Benchmark for KNaSnF6 (Pna21)

Volume
- lab: 15.98 Å³/atom (diffraction)
- calculated, r2SCAN meta-GGA: 15.86 Å³/atom